TASK predicts that Sb substituting for Cd in Mg2CdZnTe4 (I-42m) (1 in 4) (remark: doubtful: the k-mesh, or the interpolation on it, may be too coarse) has a calculated widest gap near the Fermi level of 0.412 eV. HSE06 hybrid DFT predicts that antarcticite (CaH12O6Cl2) has a calculated widest gap near the Fermi level of 6.367 eV and a calculated gap between filled and empty levels of 6.367 eV. vdW-DF2 predicts that trigonal BaRhBiO6 (P312) has a calculated widest gap near the Fermi level of 0.969 eV and a calculated gap between filled and empty levels of 0.000 eV. r2SCAN meta-GGA predicts that a neutral Te-on-Zn antisite in CdZnTe2 (P3m1) (36-atom cell) has a calculated widest gap near the Fermi level of 0.978 eV and a calculated gap between filled and empty levels of 0.978 eV. PBEsol0 gives monoclinic CuGa5Te8 (C2) a calculated widest gap near the Fermi level of 1.419 eV and a calculated gap between filled and empty levels of 1.419 eV. optPBE-vdW gives the point defect Mn_Cd (site 1 of 3) in monoclinic ordered Mg0.4Cd0.6Te (Cm) (1 in 9) a calculated widest gap near the Fermi level of 1.190 eV and a calculated gap between filled and empty levels of 1.190 eV. In experiments on Mg0.4Cd0.6Te (alloy, F-43m), the band gap is 2.35 eV (film, 5 K). HSE06 hybrid DFT predicts that the point defect P_S (site 2 of 3) in orthorhombic Cd6S5Se (C222) (1 in 10) has a calculated widest gap near the Fermi level of 1.262 eV and a calculated gap between filled and empty levels of 0.000 eV. r2SCAN+rVV10 predicts that the point defect Cl_O in hexagonal KCdCO3F (P-6c2) (1 in 18) has a calculated widest gap near the Fermi level of 3.172 eV and a calculated gap between filled and empty levels of 0.000 eV. Measurements on undoped KCdCO3F (P-6m2) find an optical gap of 5.11 eV (powder, diffuse reflectance). HSE06 hybrid DFT gives the point defect Sb_P (site 2 of 2) in triclinic BaCoP2O7 (P-1) (1 in 8) a calculated widest gap near the Fermi level of 4.343 eV, a net spin moment of the cell of 12 μB and a largest spin moment on one atom of 2.693 μB. RS-DDH predicts that tetragonal MnBi2Se4 (I41/amd) has a calculated widest gap near the Fermi level of 1.507 eV, a calculated gap between filled and empty levels of 1.507 eV and a largest spin moment on one atom of 4.332 μB. As measured, MnBi2Se4 (C2/m) has an ordered moment of 3.45 μB (single crystal, for Mn, 4.2 K, single-crystal neutron diffraction). B3PW91 gives tetragonal PdFeCl4 (I-4) (remark: doubtful) a calculated widest gap near the Fermi level of 1.553 eV and a calculated gap between filled and empty levels of 1.553 eV. B1WC predicts that Si5C3 (I-42m) has a calculated widest gap near the Fermi level of 1.061 eV and a calculated gap between filled and empty levels of 1.061 eV. DD-PBE0 gives the neutral point defect v_Au (site 1 of 2) in triclinic AuAsS4 (P-1) (36-atom cell) (remark: doubtful) a calculated widest gap near the Fermi level of 1.497 eV. mBEEF predicts that Ga3Al4N7 (C2/m) has a calculated widest gap near the Fermi level of 2.670 eV and a calculated gap between filled and empty levels of 2.670 eV. DD-PBE0 predicts that the point defect Se_O (5-fold site) in tetragonal Sr3SiO5 (P4/ncc) (1 in 20) has a calculated widest gap near the Fermi level of 6.053 eV and a calculated gap between filled and empty levels of 6.053 eV. r2SCAN meta-GGA gives Cr substituting for Cu in MgCu2SiS4 (Pmn21) (1 in 8) a calculated widest gap near the Fermi level of 1.350 eV and a calculated gap between filled and empty levels of 1.350 eV. Measurements on undoped MgCu2SiS4 (orthorhombic, Pmn21) find a band gap of 3.2 eV. r2SCAN0 predicts that cubic CuBC4N4 (P-43m) has a calculated widest gap near the Fermi level of 5.777 eV and a calculated gap between filled and empty levels of 5.777 eV. DFT-LDA gives rhombohedral Li5HF4 (R-3m) a calculated widest gap near the Fermi level of 4.974 eV and a calculated gap between filled and empty levels of 4.974 eV. HSE06 hybrid DFT predicts that tetragonal AgAlSiO4 (I-4) has a calculated widest gap near the Fermi level of 4.060 eV and a calculated gap between filled and empty levels of 4.060 eV. HSE06 hybrid DFT predicts that Au substituting for Y in YVO4 (I41/amd) (1 in 6) has a calculated widest gap near the Fermi level of 2.238 eV and a calculated gap between filled and empty levels of 1.771 eV. When undoped YVO4 (I41/amd) is measured, the optical gap is 3.7 eV (powder, 295 K, inflection point of the photoluminescence excitation edge). DFT (PBEsol) predicts that an atomically thin sheet of Pd3V2S8 has a calculated widest gap near the Fermi level of 1.842 eV and a calculated gap between filled and empty levels of 1.842 eV. DD-r2SCANH predicts that SrHgGeSe4 (Ama2) has a calculated widest gap near the Fermi level of 2.417 eV and a calculated gap between filled and empty levels of 2.417 eV. In experiments on it, the optical gap is 2.42 eV (at an unstated temperature). r2SCAN+D4 predicts that the neutral point defect v_S (next to 2 Bi and 1 La) in monoclinic Rb2LaBiS4 (P2/m) (32-atom cell) has a calculated widest gap near the Fermi level of 1.363 eV and a calculated gap between filled and empty levels of 1.363 eV. DD-RSH-CAM predicts that the point defect Mo_Cd in CdTe (1 in 16) (remark: doubtful: a missing or small moment may come from starting with too little spin, or none) has a calculated widest gap near the Fermi level of 0.870 eV, a calculated gap between filled and empty levels of 0.335 eV, a net spin moment of the cell of 2 μB and a largest spin moment on one atom of 2.486 μB. Experimentally, undoped CdTe (F-43m) has a band gap of 1.44 eV. BEEF-vdW predicts that orthorhombic LaMnO3 (Pnma) has a calculated widest gap near the Fermi level of 0.299 eV and a calculated gap between filled and empty levels of 0.000 eV. In the lab, LaMnO3 (Pnma) shows a band gap of 1.3 eV (orthorhombic perovskite). r2SCAN meta-GGA gives orthorhombic ordered In0.25Ga0.75P0.25As0.75 (Pmm2) a calculated widest gap near the Fermi level of 0.906 eV and a calculated gap between filled and empty levels of 0.906 eV. optPBE-vdW gives the point defect P_Ti in ramsdellite TiO2 (Pnma) (1 in 8) a calculated widest gap near the Fermi level of 2.011 eV and a calculated gap between filled and empty levels of 0.041 eV. When TiO2 (TiO2(B)) is measured, the band gap is 3.0 eV (n-type). HSE06 hybrid DFT gives the neutral point defect Ga_As (next to 2 Al and 2 Ga) in rhombohedral Ga4Al3As7 (R3) (56-atom cell) a calculated widest gap near the Fermi level of 1.392 eV and a calculated gap between filled and empty levels of 0.000 eV. HSE06 hybrid DFT gives Mn substituting for Ge in In2Ge2O7 (Fd-3m) (1 in 8) a calculated widest gap near the Fermi level of 3.205 eV, a calculated gap between filled and empty levels of 3.205 eV, a net spin moment of the cell of 3 μB and a largest spin moment on one atom of 2.769 μB. Experiment gives undoped In2Ge2O7 (C2/m) a band gap of 4.43 eV. HLE16 predicts that orthorhombic BaScCuSe3 (Cmcm) has a calculated widest gap near the Fermi level of 1.241 eV and a calculated gap between filled and empty levels of 1.241 eV. HSE06 hybrid DFT gives trigonal SrPbTeO6 (P312) a calculated widest gap near the Fermi level of 3.482 eV and a calculated gap between filled and empty levels of 3.482 eV. DFT-LDA gives rhombohedral ordered K0.5Na0.5PbBr3 (R3) a calculated widest gap near the Fermi level of 2.665 eV and a calculated gap between filled and empty levels of 2.665 eV.